Calculated properties

[PBE0@PBE] W4Se5Te3 (P3m1): calculated bandgap = 1.62 eV
[DFT-PBE] YLaO₃ (P3m1), +2.25% biaxial strain in the (10-10) plane, other dimensions held: energy relative to the unstrained structure = 10.77 meV/atom, average in-plane stress (σ_xx + σ_yy)/2 (tensile > 0) = 5.044 GPa
[GFN1-xTB (tight binding)] TiO₂ (P3₂21), -0.8% biaxial strain in the (0001) plane: cell volume per atom = 16.9 Å^3/atom [experiment: unstrained TiO2 (P42/mnm): volume 10.41 Å³/atom (diffraction)]
[DFT-PBE] AlGaInAs₃ (P3m1), on the lattice of InGaAlSb3: stiffness matrix element C44 = 21.68 GPa, ν (Hill average) = -0.003, speed of sound (longitudinal, polycrystalline) = 3.462 km/s, transverse wave speed c_T in a polycrystalline solid = 2.452 km/s, θ_D^el = 248.6 K
[DFT-PBE] BiSbI₆, freestanding sheet, +2% uniaxial strain along a shortest lattice vector: VBM depth below vacuum = 6.37 eV
[DFT-r2SCAN] MoWS₃Se, freestanding sheet (remark: doubtful): VBM depth below vacuum = 5.64 eV
[DFT-PBEsol] SnRuSr₂O₆ (I4/m): density of electronic states g(E) within roughly 0.2 eV on either side of the Fermi level = 0.447 states/eV per atom, electron spin polarization in an energy window around E_F = -99.09 %, max. atomic spin moment m_s = 1.358 Bohr magnetons
[DFT-PBE] Ti₂ZrGeO₈ (P2) (remark: doubtful): harmonic mean of the directional hole effective masses = 3.800 mₑ